[PBE] cubic Li₃SbO₄ (lithium orthoantimonate) (space group No. 215): volume per atom = 20.0 A^3/atom [experiment: Li3SbO4 (P2/c): volume = 9.49 Å³/atom (293 K, diffraction)]